First-principles data

Compound; Space group; experiment; Functional; Remark; Result
pyrite-type NiSe2; Pa-3; -; r2SCAN+D4; -; spin moment of Ni 1.20 μB
LaNiO2; P4/mmm; -; vdW-DF-cx; -; spin moment of Ni 0.60 μB
BaNiF4; Cmc21; ordered moment 1.96 μB (for Ni, 4.2 K, powder neutron diffraction); r²SCAN; -; spin moment of Ni 1.68 μB
MgNi3C; #221; -; HSEsol; -; spin moment of Ni 0.25 μB
Nd3Ni13B2; #191; -; GGA-PBEsol; 4f moments left out; spin moment of Ni 0.26 μB
rutile NiF2; P42/mnm; ordered moment 2 μB (rutile, for Ni); BEEF-vdW; -; spin moment of Ni 1.65 μB
Heusler Ni2TiGa; #225; -; r2SCAN0; -; "spin moment of Ni 0.37 μB; spin moment of Ti 0.30 μB"
nickel(II) sulfate (NiSO4); #63; ordered moment 2.1 μB (CrVO4 type, for Ni, neutron diffraction); LAK; -; spin moment of Ni 1.73 μB
CdCl2-type nickel(II) iodide; #166; ordered moment 1.6 μB (for Ni, at 4.2 K); PBE0; -; spin moment of Ni 1.55 μB
CdCl2-type nickel(II) chloride; #166; ordered moment 2.11 μB (for Ni); AM05; it relaxed far from the starting structure; spin moment of Ni 1.43 μB
nickel orthotellurate (Ni3TeO6); #146; ordered moment 1.93 μB (for Ni, taken as equal on the three Ni sites, at 1.5 K, by neutron diffraction, on a powder); r2SCAN+U; -; spin moment of Ni 1.70 μB
Ni2TiIn; Fm-3m; -; AM05; -; "spin moment of Ni 0.00 μB; spin moment of Ti 0.00 μB"
inverse spinel nickel ferrite; #74; NiFe2O4 (inverse spinel, Fd-3m): ordered moment 2.22 μB (for Ni, neutron diffraction), ordered moment 4.86 μB (for Fe, tetrahedral A site, neutron diffraction); revPBE+D3; D3 may have made this false; "spin moment of Ni 1.40 μB; spin moment of Fe 3.55 μB"
cubic Heusler Ni2MnGa; -; ordered moment 0.24 μB (L2_1, for Ni, extrapolated to 0 K, polarised neutron scattering), ordered moment 2.27 μB (for Mn, 230 K, Mn on Mn site); revPBE; -; "spin moment of Ni 0.39 μB; spin moment of Mn 3.40 μB"
perovskite KNiF3; Pm-3m; ordered moment 2.2 μB (cubic, for Ni, 4.2 K); rev-vdW-DF2; -; spin moment of Ni 1.52 μB
lithium nickel phosphate (LiNiPO4); #62; ordered moment 2.2 μB (olivine, for Ni); r2SCANh; -; spin moment of Ni 1.72 μB